Computed values

crystal, space group, functional, K0 [GPa], measured
Sc2Rb2Te3S, R3m, r2SCAN+rVV10, 39, -
LiSc8N4H7F20, P1, DFT (r2SCAN), 34, -
Sn16RhSr32, Im-3m, DFT (r2SCAN), 27, -
Y3CsS4, R-3m, r2SCAN+rVV10, 67, -
AuBaSb, P63/mmc, DFT (r2SCAN), 50, -
AlAs, Pbam, r2SCAN+rVV10, 71, AlAs (F-43m): bulk modulus = 74 GPa (X-ray diffraction in a diamond anvil cell)
Co9S4, I4/m, DFT (r2SCAN), 70, -
AlZnCuNi, F-43m, DFT (r2SCAN), 155, -
PtPdS4, P21/c, r2SCAN+rVV10, 53, -
InCdNaI3Br, Pnma, DFT (r2SCAN), 17, -
Ti20V3O48, Cm, r2SCAN+U, 193, -
SrYZr8C3N7, P2/m, DFT (PBEsol), 226, -
KLaTi2Bi2O2, P4/nmm, r2SCAN+rVV10, 46, -
PdAg2Cl4, Pbca, r2SCAN+rVV10, 32, -
Ni14Y21RbSi14Cl14, P-3, r2SCAN+rVV10, 24, -
Ga8In3GdClF35, P1, DFT (r2SCAN), 29, -
Cu3Pt5Li, P-3m1, DFT (r2SCAN), 203, -
Ni2Si3, P63/mmc, DFT (r2SCAN), 172, -
PbTa4C2PS2, P-6m2, DFT (r2SCAN), 133, -
Cr4SeS3, I4/mmm, r2SCAN+rVV10, 96, -
HgMg2Te3, Pnnm, r2SCAN+rVV10, 35, -
Mo2N3, Cmcm, DFT (PBEsol), 270, -
Hf2Ti6WN9, R3m, DFT (r2SCAN), 285, -
VLuO3 perovskite, -, DFT (r2SCAN), 205, -